{"formula": "wurtzite ZnO", "xc": "PBE+D3", "vL [km/s]": 5.80, "transverse speed of sound [km/s]": 2.65, "Debye temperature θD [K]": 387, "measured": "longitudinal speed of sound 6350 m/s, transverse speed of sound 2.84 km/s (Voigt-Reuss-Hill average of measured elastic constants), Debye temperature 416 K (wurtzite, extrapolated to 0 K)"}
{"formula": "V2C", "sg": "Pbcn", "xc": "r2SCAN meta-GGA", "average volume per atom [Å³ per atom]": 10.8, "measured": "volume 10.99 Å³/atom (diffraction)"}
{"formula": "YNi2B2C", "sg": "I4/mmm", "xc": "r2SCAN+D3", "bulk modulus B [GPa]": 200, "measured": "bulk modulus 201.6 GPa (single crystal, 77 K, from ultrasonic single-crystal elastic constants)"}
{"formula": "ZrS3", "sg": "P2_1/m", "xc": "LAK", "average volume per atom [Å³ per atom]": 22.2}